Computed values

At the LDA level, a Br dopant on a S site (Br(S)) (site 2 of 4) in monoclinic Mo3ReS4Se4 in No. 6 (dopant: Br, 25%) shows a density of states within about 0.4 eV of the Fermi level of 0.206 states/eV per atom.
At the PBE+D3(BJ) level, ordered W$_{0.25}$Mo$_{0.75}$Se$_{0.5}$Te$_{1.5}$ in Pm shows a density of states within about 0.4 eV of the Fermi level of 0.346 states/eV per atom.
According to PBEsol, D023 ZrAl$_{3}$(100) surface in I4/mmm (4.0 Å thick film) has a mean distance to the nearest neighbour of 2.737 Å, a distance between the film's outermost nuclei of 2.941 Å and a shortest distance between two atoms of 2.617 Å.
According to r2SCAN, Sr$_{2}$CaMgF$_{8}$ in I4/mmm has a mean electron mass of 0.59 m_e.
At the SevenNet-0 (machine-learned potential) level, the (001) surface of CuTaS3 in Pnma (5.8 Å film) shows a surface energy of 0.2 J/m2.
At the r2SCAN level, CuAgI$_{2}$ in P$\bar{4}$m2 (remark: doubtful: it includes the strain energy of another functional's geometry) shows an energy of mixing from CuI and AgI in the F-43m structure of 9.296 meV/atom.
At the LAK level, ordered InTe$_{0.5}$S$_{0.5}$(100) surface in Pmn2$_{1}$ (8.4 Å thick film) shows an electron affinity of 4.4 eV.
At the HSE03 level, Sn substituting for Cr in CuCrO2 in C2/m (1 in 8) (remark: doubtful: the moment doesn't fit the electron count, so bands are partly filled on this k-mesh) shows a computed widest gap near the Fermi level of 2.576 eV, a computed gap between filled and empty levels of 0.000 eV, a net spin moment of the cell of 3.251 μB and a largest spin moment on one atom of 2.896 μB. Experimentally, undoped CuCrO2 (R-3m) has a band gap of 3.2 eV.
According to LDA, an ultrathin sheet of 3R-WS$_{2}$ (layer count 4) has a mean electron mass of 0.59 m_e.
According to PBEsol, Pb2ZrTiO6 in Amm2 has a volume of 13 Å³/atom.
According to PBE, ordered Ge$_{0.5}$Si$_{0.5}$O$_{2}$(010) surface in P2$_{1}$2$_{1}$2 (7.0 Å thick film) has a computed band gap of 2.7 eV.
According to PBEsol, alpha-Ga(010) surface (7.6 Å thick film) has a surface energy of 0.9 J/m2. Experiment gives Ga (Cmce) a mean surface energy of 0.77 J/m² (293 K).
At the MACE-MPA-0 (machine-learned potential) level, Y$_{3}$Sc$_{4}$N$_{7}$ in R3m shows a bulk modulus of 186 GPa.
According to vdW-DF, TiMoWNiGe$_{8}$ in Pm has an energy of formation of 0.1 eV/atom.
At the PET-OMat-S (machine-learned potential) level, CuZnH3 in Pm-3m shows an elastic constant C11 of 73.77 GPa, an elastic constant C12 of 70.52 GPa and an elastic constant C44 of -36.50 GPa.
According to LDA, a (001)-oriented surface of chlorargyrite (AgCl) (22.2 Å thick film) has a computed band gap of 0.7 eV. In experiments on bulk AgCl (Fm-3m), the band gap is 3.0 eV.